* barium lutetium bismuth oxide (Ba₁₂Lu₅Bi₉O₄₂) (C2/m), pH: 7: a Pourbaix diagram (r2SCAN, with tabulated energies of ions and oxides) driving force to decompose in water at pH 7 and 1.23 V 0.26 eV per atom, share of its atoms other than O and H that dissolve or leave as gas at pH 7 and 1.23 V 65 %, volume of the solids with oxygen that it turns into at pH 7 and 1.23 V, over its own 0.4
* strontium hafnium titanium oxide (Sr₄HfTiO₈) (Cmmm), pH: 7: a Pourbaix diagram (r2SCAN, with tabulated energies of ions and oxides) driving force to decompose in water at pH 7 and 1.23 V 0.41 eV per atom, share of its atoms other than O and H that dissolve or leave as gas at pH 7 and 1.23 V 67 %, volume of the solids with oxygen that it turns into at pH 7 and 1.23 V, over its own 0.3
* Na2Cd2OTe2 (I4/mmm), pH: 7: a Pourbaix diagram (r2SCAN, with tabulated energies of ions and oxides) driving force to decompose in water at pH 7 and 1.23 V 2.03 eV per atom, share of its atoms other than O and H that dissolve or leave as gas at pH 7 and 1.23 V 56 %, volume of the solids with oxygen that it turns into at pH 7 and 1.23 V, over its own 0.5
* melilite-type Sr₂MgSi₂O₇, pH: 7: a Pourbaix diagram (r2SCAN, with tabulated energies of ions and oxides) driving force to decompose in water at pH 7 and 1.23 V 0.17 eV per atom, share of its atoms other than O and H that dissolve or leave as gas at pH 7 and 1.23 V 100 %, volume of the solids with oxygen that it turns into at pH 7 and 1.23 V, over its own 0.0
* Sr₂ScO₃Cl (P4/nmm), pH: 7: a Pourbaix diagram (r2SCAN+rVV10, with tabulated energies of ions and oxides) driving force to decompose in water at pH 7 and 1.23 V 0.47 eV per atom, share of its atoms other than O and H that dissolve or leave as gas at pH 7 and 1.23 V 75 %, volume of the solids with oxygen that it turns into at pH 7 and 1.23 V, over its own 0.3